Calculated properties

Within r²SCAN, Li<sub>2</sub>BiNbO<sub>6</sub> in R3, No. 146 (remark: doubtful) is found to have a hole effective mass m<sub>h</sub>* harmonically averaged over directions of 2.410 m₀.
YSc<sub>2</sub>GaN<sub>4</sub> in R3m, No. 160 was studied in PET-MAD-S 1.6+D3(BJ) (machine-learned potential), where its G<sub>H</sub> equals 113.9 GPa, its Young's modulus (Voigt–Reuss–Hill average) equals 286.1 GPa, its stiffness matrix element C11 equals 375.4 GPa, its stiffness matrix element C12 equals 126.9 GPa, its stiffness matrix element C13 equals 88.92 GPa and its stiffness matrix element C33 equals 397.9 GPa.
Cs<sub>3</sub>Sb in Fm-3m, No. 225 (under 2 GPa) was studied in r²SCAN+D3(BJ)-ATM, where its lowest optical phonon frequency at Γ (imaginary shown as negative) equals 58.82 1/cm, its average high-frequency dielectric constant equals 6.933, its n<sub>avg</sub> (long-wavelength limit, mean over directions) equals 2.633 and its n<sub>e</sub> − n<sub>o</sub> equals 0.000. Measurements on Cs3Sb (phase not stated) at ambient pressure find a refractive index of 1.98 (at 405 nm).
SnGeSi<sub>4</sub> in P-1, No. 2 (-1.5% [010] uniaxial strain, lateral dimensions fixed) was studied in PBEsol, where its average nearest-neighbour interatomic distance equals 2.379 Å, its shortest bond length from Ge to its first coordination sphere equals 2.376 Å and its longest Ge–neighbour distance in the first coordination sphere equals 2.624 Å.
Within GW (G0W0@LDA), Sr<sub>3</sub>O<sub>2</sub>Se in P-3m1, No. 164 is found to have a calculated VBM–CBM gap of 2.86 eV.
Hf<sub>3</sub>TiAl<sub>2</sub>C<sub>2</sub> in P-3m1, No. 164 (P-3m1-type order, 17% pairs of dissimilar atoms) was studied in r²SCAN+rVV10 (remark: doubtful: it includes the strain energy of another functional's geometry), where its formation energy equals -0.80 eV per atom.
Within r²SCAN+D3(BJ), 6H-SiC in P6<sub>3</sub>mc, No. 186 (initial space group P63mc, form 2) is found to have a formation energy of -0.38 eV per atom. In the lab, SiC (P63mc) shows a formation enthalpy of -65.2 kJ/mol (6H, 298 K).
GeSb<sub>2</sub>Se<sub>2</sub>Te<sub>2</sub> in R3m, No. 160 (ε_[11-20] = +1%, uniaxial) was studied in rev-vdW-DF2, where its mean transverse strain ε<sub>trans</sub> equals -0.339 %.
Ba<sub>2</sub>NiB<sub>6</sub>O<sub>12</sub> in R-3, No. 148 was studied in PBE+U, where its net spin moment equals 0.10 μB per atom.
Within BLYP, ordered Si<sub>0.5</sub>Ge<sub>2.5</sub>N<sub>4</sub> in Pm, No. 6 is found to have a calculated minimum direct band gap of 2.648 eV.
Within MACE-MPA-0 (machine-learned potential), PbAl<sub>2</sub>HfO<sub>6</sub> in P4/mmm, No. 123 (remark: without LO-TO splitting) is found to have a highest-frequency Γ mode without LO–TO splitting of 841 1/cm.
Within PBE, NbMoS<sub>3</sub>Se in P3m1, No. 156 is found to have a near-Fermi-level density of states (DOS, window half-width ≈ 0.2 eV) of 0.453 states/eV per atom.
LaBiAl2O6 in P4/mmm (on the lattice of LaYAl2O6) was studied in r²SCAN, where its average nearest-neighbour interatomic distance equals 2.018 Å and its average distance from the Bi site to its 12 nearest neighbors equals 2.638 Å.
body-centered cubic Ag was studied in r²SCAN+D3(BJ), where its V/N equals 17.1 Å3/atom. When Ag (Fm-3m) is measured, the volume is 17.05 Å³/atom (293 K, diffraction).
Within rigid-ion Morse (force field), NiCr2O4 in Fd-3m is found to have a V/N of 10.5 Å3/atom. Experiment gives it a volume of 10.24 Å³/atom (302 K, diffraction).
Within r²SCAN+rVV10, Pt3S2Se4 in C2/m (-2.4% uniaxial strain along [010]) is found to have a near-Fermi-level density of states (DOS, window half-width ≈ 0.2 eV) of 0.108 states/eV per atom.